compound & symmetry & case & method & result & measured \\
\hline
Ho$_2$Nb$_2$Ru$_7$Ge$_6$ & Fmmm & non-spin-polarized & DFT (PBE) & shear modulus 94 GPa; Young's modulus 239 GPa & - \\
ScAlN2 & R-3m & compare: mixture & RPBE & volume in RPBE 10.18 Å³ per atom; formation energy in RPBE -1.285 eV per atom & - \\
ZnAl$_2$Sb$_2$Te & Imm2 & - & HSEsol & calculated band gap 1.99 eV & - \\
BaZnAsF & P4/nmm & - & r²SCAN+rVV10 & volume 21.0 Å³ per atom & - \\
CsCuF$_3$ & I4/mcm & - & r²SCAN+rVV10 & density 5.34 g/cm³; energy above competing phases -12 meV/atom; cohesive energy 3.91 eV/atom & - \\
NdTl & I41/amd & - & DFT (PBE) & density 9.66 g/cm³; energy above competing phases 74 meV/atom; states at Fermi level 1.17 per eV per atom & - \\
La$_3$CuGeS$_7$ & P6$_3$ & - & r²SCANh & net magnetic moment 0.00 μB per atom & - \\
NaSr$_3$IrO$_6$ & R$\bar{3}$c & - & DFT (r2SCAN) & density 6.17 g/cm³; energy above competing phases -66 meV/atom; cohesive energy 5.10 eV/atom; states at Fermi level 0.09 per eV per atom & - \\
CsAuP$_2$ & C2/m & - & r²SCAN+rVV10 & net magnetic moment 0.00 μB per atom & - \\
SrCaCo$_2$O$_5$ & P1 & - & r²SCAN+U & net magnetic moment 0.11 μB per atom & - \\
NbI$_3$Br & C2/m & - & r²SCAN+rVV10 & volume 34.9 Å³ per atom & - \\
YOs$_2$P$_2$ & I4/mmm & - & DFT (r2SCAN) & density 11.16 g/cm³; energy above competing phases 85 meV/atom; cohesive energy 6.27 eV/atom; states at Fermi level 0.32 per eV per atom & - \\
SmZnSi & P6$_3$/mmc & - & DFT (r2SCAN) & volume 20.5 Å³ per atom & - \\
As$_{2}$BiCsZn$_{4}$ & P4/mmm & - & r²SCAN+rVV10 & shear modulus 19 GPa; Young's modulus 48 GPa & - \\
LuFeO$_3$ & P6$_3$/mmc & - & r²SCAN+rVV10 & volume 12.0 Å³ per atom & LuFeO3 (Pnma): volume 10.94 Å³/atom (diffraction) \\
Ca$_2$MgAs$_2$ & Cmc2$_1$ & - & DFT (r2SCAN) & formation energy -1.27 eV per atom & - \\
Cs2PdBi2 & Cmcm & - & hybrid DFT (HSE06) & calculated least direct gap 1.30 eV & - \\
nickel metaborate & C2/c & - & PBE+U & largest atomic moment 1.73 μB; magnetisation 0.00 T; lead of parallel spins over the best other order -5 meV per magnetic atom & - \\
Y$_2$HgO$_2$Cl$_4$ & P2$_1$ & - & DFT (r2SCAN) & density 4.41 g/cm³; energy above competing phases 33 meV/atom; cohesive energy 4.70 eV/atom & - \\
CoMoO(PO4) & C2/c & transition: Néel & r²SCAN+U fit to orders & mean-field Néel temperature by the fit to orders 205 K; Curie-Weiss temperature by the fit to orders -84 K; magnon bandwidth by the fit to orders 46 meV; magnon speed by the fit to orders 11.6 km/s & - \\
Hf5NiSb3 & P63/mcm & - & DFT (r2SCAN) & density 12.17 g/cm³; cohesive energy 5.48 eV/atom; states at Fermi level 0.60 per eV per atom & - \\
RbSbBr$_6$ & R$\bar{3}$ & - & hybrid DFT (HSE06) & calculated least direct gap 2.00 eV & - \\
BeTiN$_2$ & Pnma & - & r²SCANh & volume 8.8 Å³ per atom & - \\
CsTiO2 & I-42d & - & r²SCAN+U & net magnetic moment 0.00 μB per atom & - \\
Ca$_7$N & R$\bar{3}$ & - & r²SCAN+rVV10 & volume 34.6 Å³ per atom & - \\
Ca2Zr5O12 & P-1 & - & DFT (r2SCAN) & density 5.02 g/cm³; energy above competing phases 24 meV/atom; cohesive energy 7.15 eV/atom & - \\
K$_2$W$_3$Mo$_3$Se$_6$ & P321 & - & DFT (r2SCAN) & formation energy -0.72 eV per atom & - \\
NaAgCrO4 & Cmcm & - & r²SCAN+rVV10 & bulk modulus 61 GPa & - \\
Sb2O2S & I4/mmm & - & hybrid DFT (HSE06) & calculated least direct gap 1.83 eV & - \\
MnO & I-4m2 & - & DFT (PBE) & volume 12.7 Å³ per atom & MnO (Fm-3m): volume 10.96 Å³/atom (diffraction) \\
KCuF$_6$ & R$\bar{3}$ & - & DFT (r2SCAN) & volume 13.4 Å³ per atom & - \\
Sr2HfReO6 & Pmc21 & transition: Néel & r²SCAN linear response, Monte Carlo & Néel temperature by linear response 739 K & - \\